First-principles data

YCoMn [Pmma] by WC (remark: doubtful: it includes the strain energy of another functional's geometry) -> formation enthalpy 0.03 eV/atom
orthorhombic Al4Co3Cu [Pmmm, No. 47] by PBEsol+SOC -> theoretical bandgap 0.00 eV
monoclinic As2SSe2 [C2/m, No. 12] by LDA -> median optical transition energy E_med 2.639 eV
Pb3Mg5S8 [P3m1] by PET-OMat-S (machine-learned potential) -> formation enthalpy -1.01 eV/atom
triclinic C5H6N2S5 [P-1, No. 2] by HSE06+D3 -> theoretical direct band gap 1.942 eV
tetragonal AgCo4 [I4/m, No. 87], at the lattice parameters of RhCo4 by r2SCAN -> N(E) within ~0.2 eV of EF 0.762 states/eV per atom, DOS spin polarization near EF -67.89 %, max. atomic spin moment ms 1.851 μ_B
monoclinic CoIr2Zn [C2/m, No. 12], magnetic configuration: parallel by LDA -> theoretical bandgap 0.00 eV
hexagonal molybdenum diselenide (MoSe2) [P-6m2, No. 187], at 1 gigapascals by SOGGA11 -> theoretical direct band gap 1.553 eV; vs expt.: MoSe2 (P63/mmc) at ambient pressure: smallest direct gap 1.55 eV (single crystal, 300 K, A exciton transition energy, exciton binding not added, piezoreflectance)
CsCl-type AgLa [Pm-3m, No. 221] by r2SCAN -> bulk elastic modulus 55 GPa; vs expt.: bulk modulus 48.9 GPa (270 K, from measured elastic constants)
rhombohedral ordered In0.4Ga0.6P0.8Sb0.2 [R3m, No. 160] by BEEF-vdW -> isotropic shear modulus μ (Hill approximation) 33.37 GPa, Hill-averaged Young's modulus 83.94 GPa, elastic tensor component C11 105.1 GPa, elastic tensor component C12 37.10 GPa, elastic tensor component C13 28.57 GPa, elastic tensor component C33 120.8 GPa
LaCr2Si2 [I4/mmm], +0.8% uniaxial strain along [110] by MACE-MPA-0 (machine-learned potential) -> average volume per atom 18.1 Å³/atom
MgSn2CdTe4 [P2/m] by r2SCAN -> formation enthalpy -0.45 eV/atom
Mn2FePtNi2 [P4mm] by MACE-MPA-0 (machine-learned potential) -> formation enthalpy -0.10 eV/atom
monoclinic C4Nb2Ti3 [C2/m, No. 12], (010) biaxial strain, ε = -2.4% by PBEsol -> average volume per atom 11.0 Å³/atom
rhombohedral C6H12N3OP [R3m, No. 160], at 4 gigapascals by r²SCAN+D3(BJ) -> average volume per atom 6.7 Å³/atom; vs expt.: C6H12N3OP (R3m) at ambient pressure: volume 7.89 Å³/atom (diffraction)
trigonal Bi2O6U [P-3m1, No. 164], (0001) biaxial strain, ε = +1% by r2SCAN -> lattice parameter a 3.940 Å, cell length c 9.389 Å, crystallographic density Dx 9.893 g/cc, avg. NN distance rNN 2.199 Å, smallest first-neighbour distance of uranium 1.979 Å, maximum first-shell U–neighbour separation r_max 1.979 Å
hexagonal C2GaSnV4 [P-6m2, No. 187] by r2SCAN -> bulk elastic modulus 177 GPa
hexagonal S2Se2VZr [P-6m2, No. 187] by r2SCAN -> N(E) within ~0.2 eV of EF 0.195 states/eV per atom, DOS spin polarization near EF 58.42 %, max. atomic spin moment ms 1.255 μ_B
tetragonal AuCu2In2NiZr2 [P-4m2, No. 115] by AM05 (remark: doubtful: it includes the strain energy of another functional's geometry) -> formation enthalpy -0.36 eV/atom
C10H10Br4 [P21/c], at 6 GPa by rVV10 -> average volume per atom 10.1 Å³/atom; vs expt.: C10H10Br4 (P21/c) at ambient pressure: volume 12.87 Å³/atom (298 K, diffraction)
rhombohedral chromium trichloride by rev-vdW-DF2 -> average volume per atom 21.8 Å³/atom; vs expt.: CrCl3 (P3212): volume 22.60 Å³/atom (diffraction)
trigonal Pt3Se10SnZr [P3m1, No. 156], (0001) biaxial strain, ε = +1.6% by GFN1-xTB (tight binding) (remark: doubtful: it relaxed to a cell whose proportions differ from the given one's by over 8%) -> N(E) within ~0.4 eV of EF 0.569 states/eV per atom, strain energy per atom 2.753 meV per atom, mean biaxial stress (tension positive) 1.458 GPa
cubic ordered PbZr0.5Ti0.5O3 [Fm-3m, No. 225] by r²SCAN+rVV10 -> average volume per atom 13.1 Å³/atom
Mn5Pt [Cmmm] by PBEsol -> longitudinal sound speed in the polycrystalline material 5.793 km s⁻¹, speed of sound (shear waves, polycrystal) 3.570 km s⁻¹, elastic Debye temperature θD 516.8 K